Simulation summary

When a Nb-on-Zr substitution (Nb_Zr) in Hf2ZrIrAu2Al3 in Amm2 (1 in 4) is calculated with HSE, the electronic DOS in a window of about ±0.4 eV centered on the Fermi energy is 0.384 states/eV per atom. When Zn3Cd3SeSTe4 in Cm is calculated with HSE, the theoretical VBM–CBM gap is 1.60 eV. When RbKS (100) in Pnma (12.2 Å film) is calculated with r²SCAN+D4+SOC (remark: doubtful: it includes the strain energy of another functional's geometry), the γ_surf is 0.31 J/m². We ran GGA-PBEsol on Sc2Ni3Sn2 in Cm and found that its electronic DOS in a window of about ±0.4 eV centered on the Fermi energy is 0.662 states/eV per atom. When Ag2AsSe3 (010) in Imm2 (12.0 Å film) is calculated with HSE, the electronic DOS in a window of about ±0.2 eV centered on the Fermi energy is 0.165 states/eV per atom. When Zr3Ti3GeSi2 (10-10) in P-62m (18.2 Å film) is calculated with r²SCAN, the average nearest-neighbor distance is 2.665 angstrom, the slab thickness d between the centres of the outermost atoms is 16.90 angstrom and the minimum distance between any two atoms is 2.573 angstrom. When strontium thioaluminate in I422 is calculated with GGA-PBEsol, the formation energy per atom is -1.46 eV per atom. We ran r²SCAN on Ba4Mn3NiAs4N2 in P1 (remark: doubtful: the cell and its end members may not have kept one structure) and found that its excess enthalpy over a mechanical mixture of C2/m Ba2Ni2As2N and C2/m Ba2Mn2As2N is -223.4 meV/atom. We ran N12 on Na2InRhO4 in P2/m and found that its theoretical max. energy gap near EF is 1.181 eV and its theoretical ε(lowest unoccupied) − ε(highest occupied) is 1.181 eV. When lanthanum diselenide (001) in P21/c (8.4 Å film) is calculated with GGA-PBEsol, the theoretical VBM–CBM gap is 1.24 eV. Experimentally, LaSe2 (P21/c) has a band gap of 1.06 eV (film, optical transmission). We ran r²SCAN on a Ga-on-Mo substitution (Ga_Mo) in Cr3Si-type trimolybdenum silicide (1 in 24) and found that its cell length a is 4.887 angstrom, its mean dopant-site bond length (CN = 14) is 2.841 angstrom and its volume change per atom is 0.110 %. We ran HSE on a Pb-on-Sb substitution (Pb_Sb) in a sheet of ScSbSe3 (1 in 4) (remark: doubtful) and found that its work function is 6.27 eV. We ran GGA-PBEsol on a 2D sheet of MoSSe and found that its E_vac − E_CBM is 4.00 eV. When the (11-20) surface of Y4PtZn2Al in R-3m (7.5 Å film) is calculated with GGA-PBEsol, the γ_surf is 1.19 J/m². When BaSr3Bi2S in I4mm is calculated with AM05, the volume is 38.3 Å3/atom. We ran r²SCAN+SOC on the (110) surface of Ti2NbSb in P4/mmm (12.2 Å film) and found that its work function is 4.23 eV. We ran LDA on Cd2Hg2SSe3 in Pm and found that its theoretical ε(lowest unoccupied) − ε(highest occupied) is 0.019 eV. When Te substituting for Cl in SrH12O6Cl2 in P321 (1 in 4) is calculated with r²SCAN, the substitutional energy is 3.44 eV. We ran GGA-PBEsol on Rh2B in Pnma and found that its volume is 11.2 Å3/atom. When an I-on-Te substitution (I_Te) in Pd2Te3 in R-3c (1 in 18) is calculated with MS-PBEl, the electronic DOS in a window of about ±0.4 eV centered on the Fermi energy is 0.511 states/eV per atom. We ran MACE-MPA-0 (machine-learned potential) on Ag3SbO4 in P-43n and found that its formation energy per atom is -0.69 eV per atom. When LuBiO4 in C2/c is calculated with HSE, the minimum distance between any two atoms is 2.006 angstrom. When Ti3Sn in I4/mmm is calculated with LDA (remark: doubtful: it includes the strain energy of another functional's geometry), the formation energy per atom is -0.29 eV per atom. When NiNbO4 (001) in C2/m (12.2 Å film) is calculated with r²SCAN, the work function is 6.52 eV. We ran LDA on indium(III) telluride (0001) in R-3c (6.7 Å film) (remark: doubtful: it includes the strain energy of another functional's geometry) and found that its γ_surf is 0.21 J/m². When Ta4NbGe3 in I4/mcm is calculated with SevenNet-l3i5 (machine-learned potential), the Voigt–Reuss–Hill shear modulus is 62.83 GPa, the polycrystalline Young's modulus (Hill) is 170.1 GPa, the ν (Hill average) is 0.353, the longitudinal wave velocity of the polycrystalline aggregate is 4.666 km s⁻¹, the vt (polycrystal) is 2.222 km s⁻¹ and the Debye temperature from elastic constants is 290.1 K. When CdNiF4 (100) in Cmmm (10.4 Å film) is calculated with r²SCAN+rVV10 (remark: doubtful: it includes the strain energy of another functional's geometry), the γ_surf is 0.85 J/m². We ran r²SCAN on iron (0001) in R-3m (13.5 Å film) and found that its γ_surf is 2.96 J/m². In the lab, Fe (bcc, Im-3m) shows a mean surface energy of 2.1 J/m². When a Sn-on-Te substitution (Sn_Te) in kesterite-type Cu2ZnGeTe4 (1 in 16) is calculated with LDA (remark: doubtful: it includes the strain energy of another functional's geometry), the substitutional energy is 1.19 eV. We ran r²SCAN on a S-on-O substitution (S_O) (site 3 of 8) in ordered Mg0.875Zn0.125O in Cm (1 in 32) (remark: doubtful) and found that its substitutional energy is 3.08 eV. When a Ga-on-Hf substitution (Ga_Hf) in dihafnium sulfide in P63/mmc (1 in 16) is calculated with r²SCAN+rVV10 (remark: doubtful: it includes the strain energy of another functional's geometry), the substitutional energy is 1.08 eV. We ran r²SCAN on HfTiZrNi4Si4 in Imm2 and found that its bulk elastic modulus is 186 GPa.